Calculations on Sn₂GeSeTe₂ in P3m1 with r²SCAN yield a cell parameter a of 4.298 Å and a unit-cell parameter c of 11.14 Å. With DFT-LDA, we obtain for ordered Hg₀.₃₇₅Zn₀.₆₂₅S in Pm a cell parameter a of 6.774 Å, a lattice constant b of 3.856 Å, a unit-cell parameter c of 12.73 Å, a D_calc of 5.919 g/cm^3, an average nearest-neighbor distance of 2.335 Å and a β (conventional cell) of 90.15 °. With r²SCAN, we obtain for B on a lattice site (B_{Sn}) in alpha-Sn (substitution level 1/32) a cell parameter a of 6.474 Å, a ⟨d_NN⟩ (dopant site, 4-fold coordination) of 2.346 Å and a relative change in mean atomic volume of -4.196 %. With GGA-PBE, we obtain for Au substituting for Hg in CdHgSeTe in R3m (1 in 7) a cell parameter a of 4.517 Å, a unit-cell parameter c of 22.34 Å, a ⟨d_NN⟩ (dopant site, 4-fold coordination) of 2.689 Å and a relative change in mean atomic volume of -1.292 %. Calculations on BeGeAs₂ in R3m with GGA-PBE yield a cell parameter a of 3.869 Å, a unit-cell parameter c of 18.90 Å, a D_calc of 4.707 g/cm^3, an average nearest-neighbor distance of 2.326 Å and a closest atom–atom distance of 2.274 Å. Calculations on Ag₆InSn in P4/mmm with GGA-PBEsol yield a cell parameter a of 4.156 Å and a unit-cell parameter c of 8.315 Å. With r²SCAN, we obtain for Te substituting for Sb (next to 3 Al and 1 In) in InGaAl2Sb4 in Cm (12.5% Te) a cell parameter a of 14.68 Å, a lattice constant b of 4.494 Å, a unit-cell parameter c of 7.708 Å, a ⟨d_NN⟩ (dopant site, 4-fold coordination) of 2.837 Å and a relative change in mean atomic volume of 1.985 %. Calculations on a C-for-N substitution (C_{N}) (site 3 of 4) in GeSi₂N₄ in P2₁/m (substitution level 1/16) with GGA-PBEsol yield a cell parameter a of 7.745 Å, a lattice constant b of 2.980 Å, a unit-cell parameter c of 7.817 Å, a ⟨d_NN⟩ (dopant site, 3-fold coordination) of 1.841 Å and a relative change in mean atomic volume of 1.156 %. With r²SCAN, we obtain for InGa3Al2N6 in Cm a cell parameter a of 11.85 Å, a lattice constant b of 3.208 Å and a unit-cell parameter c of 7.644 Å. With GGA-PBEsol, we obtain for a Cu-for-Ni substitution (Cu_{Ni}) (site 1 of 3) in CoNi₃Si₄ in Pm (substitution level 1/12) a cell parameter a of 5.132 Å, a lattice constant b of 3.275 Å, a unit-cell parameter c of 5.602 Å, a ⟨d_NN⟩ (dopant site, 10-fold coordination) of 2.483 Å and a relative change in mean atomic volume of 0.521 %. Calculations on W4S3Se3Te2 in P3m1 with r2SCAN+D3(BJ) yield a cell parameter a of 3.301 Å and a unit-cell parameter c of 26.24 Å. Measurements on MoGe2 (Pnma) find a = 6.343, b = 3.451, c = 8.582 Å (diffraction, on the paper's own axes). Measurements on MoGe2 (β, MoSi2 type, I4/mmm) find a density of 8.91 g/cm³ (calculated from X-ray cell). Calculations on MoGe2 in Pnma with GGA-PBEsol yield a cell parameter a of 6.323 Å, a lattice constant b of 3.434 Å, a unit-cell parameter c of 8.550 Å, a D_calc of 8.630 g/cm^3, an average nearest-neighbor distance of 2.577 Å and a closest atom–atom distance of 2.532 Å.